Calculated properties

We ran HSE06+D3(BJ) on germanium(IV) sulfide (GeS2) in Pa-3, #205 and found that its theoretical E_gap is 0.00 eV. Experimentally, GeS2 (phase not stated) has a band gap of 3.4 eV.

We ran rVV10 on Sb2S2Se in R-3m, #166 and found that its theoretical E_gap is 0.29 eV. In experiments on Sb2S2Se (alloy, Pnma), the band gap is 1.42 eV (film, optical transmission).

When Cu3Au-type TiIr3 (-1% isotropic strain within the (111) plane) is calculated with MS2, the theoretical E_gap is 0.00 eV.

We ran HISS on tetragonal yttrium disilicide (uniaxial strain ε = -3% along [100]) and found that its theoretical E_gap is 0.00 eV. Experimentally, unstrained YSi2 (phase not stated) has a band gap of 0 eV (metallic, no gap).